{"formula": "tetragonal CrN", "sg": "I4/mmm, No. 139", "xc": "DFT-PBEsol", "remark": "doubtful", "density of states within about 0.4 eV of the Fermi level [states/eV per atom]": 0.652}
{"formula": "W2SSe3", "sg": "P3m1", "xc": "rev-vdW-DF2", "volume [Å³ per atom]": 20.2}
{"formula": "ZrSiO4", "sg": "Cmmm", "xc": "GW (G₀W₀@PBEsol)", "calculated band gap [eV]": 3.22, "experiment": "ZrSiO4 (phase not stated): band gap 6.5 eV (approximate)"}
{"formula": "triclinic YSc2In2N5", "sg": "P-1, No. 2", "xc": "DFT (LDA)", "remark": "doubtful: it includes the strain energy of another functional's geometry", "formation energy [eV per atom]": -1.31}
{"formula": "LuV2Zn9", "sg": "I41/amd", "xc": "DFT-PBE", "lattice constant a [Å]": 10.54, "lattice constant c [Å]": 6.966}
{"formula": "FeAl", "sg": "Pm-3m", "xc": "DFT (LDA)", "density of states within about 0.2 eV of the Fermi level [states/eV per atom]": 1.064, "mean Fermi velocity [10⁵ m/s]": 3.220, "spin polarisation near the Fermi level [%]": -74.96, "largest spin moment on one atom [μB]": 0.805, "experiment": "ordered moment 0 μB (for Fe)"}
{"formula": "monoclinic GdTaO4", "sg": "P2/c, No. 13", "case": "+1% (001) biaxial strain", "xc": "DFT-PBEsol", "lattice constant a [Å]": 5.207, "lattice constant b [Å]": 5.530, "lattice constant c [Å]": 5.299, "density [g/cm³]": 8.821, "mean distance to the nearest neighbour [Å]": 1.989, "shortest distance from O to its first shell of neighbours [Å]": 1.881, "experiment": "GdTaO4 (P2/c): a = 5.17 Å (on the paper's own axes)"}
{"formula": "tetragonal LiAu2N", "sg": "P4/mmm, No. 123", "xc": "DFT-PBEsol", "remark": "without LO-TO splitting", "highest zone-center phonon frequency [cm⁻¹]": 630}